DFT results

Crystal  Symmetry  Case  experiment  Method  Remark  Result
α-cristobalite GeO2  P41212  -  GeO2 (rutile, P42/mnm): band gap = 4.68 eV (10 K, optical absorption)  DD-r2SCANH  -  calculated width of the largest electronic gap close to E_F 7.386 eV; calculated E_LUMO − E_HOMO 7.386 eV
Al3GaB4N8  Cm  O incorporated on the N sublattice (O_N) (site 3 of 8), 1 in 16  -  r2SCAN  doubtful: the cells may differ in a second way, such as a distortion that only some of them made, so their differences needn't come from the stated change  calculated width of the largest electronic gap close to E_F 2.897 eV
Zn3S2Te  Imm2  -  -  HSE06  -  calculated width of the largest electronic gap close to E_F 2.092 eV; calculated E_LUMO − E_HOMO 2.092 eV
Sn2Zn2PSb3  C2  Ga incorporated on the Sn sublattice (Ga_Sn), 1 in 8  -  HSE06  -  calculated width of the largest electronic gap close to E_F 0.584 eV; calculated E_LUMO − E_HOMO 0.000 eV
Ga7PAs6  R3m  neutral O in an interstitial position (O_i), 42-atom cell  -  r2SCAN  -  calculated width of the largest electronic gap close to E_F 1.135 eV; calculated E_LUMO − E_HOMO 1.135 eV
CsTlIn2I4 (cesium thallium indium iodide)  P2/m  -  -  HSE06  -  calculated width of the largest electronic gap close to E_F 2.750 eV; calculated E_LUMO − E_HOMO 2.750 eV
CaSc4NiO8 (calcium scandium nickel oxide)  R3m  -  -  HSE06  -  calculated width of the largest electronic gap close to E_F 4.905 eV; calculated E_LUMO − E_HOMO 4.905 eV; maximum atom-resolved spin moment 1.735 μB
Zn5Mg3Se4Te4  Pm  -  -  mBJ  -  calculated width of the largest electronic gap close to E_F 2.298 eV; calculated E_LUMO − E_HOMO 2.298 eV
InGaAl4Sb6 (indium gallium aluminum antimonide)  Pm  Tl incorporated on the In sublattice (Tl_In), 1 in 4  -  PBEsol  -  calculated width of the largest electronic gap close to E_F 0.517 eV; calculated E_LUMO − E_HOMO 0.517 eV
LiMnO2 (lithium manganese oxide)  Fddd  Pb incorporated on the Li sublattice (Pb_Li), 1 in 8  -  B3LYP  -  calculated width of the largest electronic gap close to E_F 2.388 eV; calculated E_LUMO − E_HOMO 2.388 eV; total spin magnetic moment of the cell 1 μB; maximum atom-resolved spin moment 4.383 μB
Cd6MgSe6Te  R3m  neutral missing Cd atom (v_Cd) (site 3 of 6), 42-atom cell  -  r2SCAN  -  calculated width of the largest electronic gap close to E_F 1.002 eV; calculated E_LUMO − E_HOMO 0.000 eV
Na2PbMnBr6 (sodium lead manganese bromide)  R3  neutral missing Br atom (v_Br) (site 2 of 2), 30-atom cell  -  r2SCAN  -  calculated width of the largest electronic gap close to E_F 1.834 eV
Al2InBN4  P-42m  -  -  MS2  -  calculated width of the largest electronic gap close to E_F 2.264 eV; calculated E_LUMO − E_HOMO 2.264 eV
Cu2InAlO4 (copper indium aluminum oxide)  Pmma  -  -  WC  -  calculated width of the largest electronic gap close to E_F 0.934 eV; calculated E_LUMO − E_HOMO 0.934 eV
MgCdZnO3 (magnesium cadmium zinc oxide)  P-4m2  -  -  vdW-DF3-opt1  -  calculated width of the largest electronic gap close to E_F 0.698 eV; calculated E_LUMO − E_HOMO 0.698 eV
NaCrSe2  R3m  Cl substituting for Se (site 2 of 2), 1 in 14  -  HSE06  -  calculated width of the largest electronic gap close to E_F 1.020 eV; calculated E_LUMO − E_HOMO 0.210 eV; total spin magnetic moment of the cell 22 μB; maximum atom-resolved spin moment 3.388 μB